Simulation summary

PBEsol+DMFT predicts that bronze-phase TiO₂ has a largest lasting moment of a d shell in the paramagnet of 0.037 μB and a largest instantaneous moment of a d shell of 1.175 μB.
HSE06 gives V2GaC (space group R-3m) (remark: without LO-TO splitting) a highest zone-center phonon frequency of 727 cm⁻¹.
r²SCAN gives Ag₂HgSiSe₄ (space group #31) a mean electron effective mass of 0.09 electron masses.
In the lab, ZnGeAs2 (I-42d) at ambient pressure shows a band gap of 1.16 eV (thermal gap, extrapolated to 0 K, conductivity). r2SCAN0 gives chalcopyrite ZnGeAs2 (space group I-42d) (at 0.5 GPa) a theoretical smallest direct gap of 1.820 eV.
PET-OMat-S (machine-learned potential) gives Sr₂PtZn (space group #11) a formation energy of -0.61 eV per atom.
PBEsol gives Ta₃W₄ (space group #139) an elastic constant C33 of 434.2 GPa, an elastic constant C44 of 95.84 GPa, a Poisson's ratio (Hill average) of 0.330, a longitudinal speed of sound in a polycrystal of 4.714 km/s, a transverse speed of sound in a polycrystal of 2.373 km/s and an elastic Debye temperature of 312.0 K.
r²SCAN gives Sc₈BiSbTe₆ (space group #42) a volume of 26.1 Å³ per atom.
PBEsol gives CoPt₂Cu₂ (space group #164) (-2.4% uniaxial strain along [0001]) (remark: doubtful) a magnetocrystalline anisotropy (positive for an easy axis) of 0.058 meV/atom and a magnetocrystalline anisotropy per volume (positive for an easy axis) of 0.729 MJ/m³.
r2SCAN+rVV10 predicts that Pt₂Cu₃ (space group #166) has a density of states within about 0.2 eV of the Fermi level of 0.425 states/eV per atom.
In experiments on Fe3Ge (Pm-3m), the ordered moment is 2.2 μB (for Fe, by magnetisation measurements). PBEsol predicts that Fe3Ge (space group Pm-3n) has a density of states within about 0.2 eV of the Fermi level of 0.723 states/eV per atom, a spin polarisation near the Fermi level of -16.54 % and a largest spin moment on one atom of 2.295 μB.
PET-OMat-S+D3(BJ) (machine-learned potential) predicts that C6H14Fe2N4O4Te2 (space group P-1) has a lowest optical phonon at the zone centre (negative if imaginary) of 57.12 cm⁻¹.
MACE-MPA-0 (machine-learned potential) gives SiSeS (space group Pm) (remark: doubtful: it includes the strain energy of another functional's geometry) a formation energy of -0.56 eV per atom.
PBEsol gives Na2GeMoN4 (space group I-4) a bulk modulus of 76 GPa.
vdW-DF3-opt1 gives Ta₃Ni₂ (space group #139) a density of states within about 0.2 eV of the Fermi level of 0.748 states/eV per atom.
PBEsol predicts that Ca₂BiTlS₅ (space group #36) (at 6 GPa) (remark: doubtful) has a hole mass (harmonic mean over directions) of 0.650 m_e.
r²SCAN gives Ta₂ZnC (space group #166) a volume of 14.2 Å³ per atom.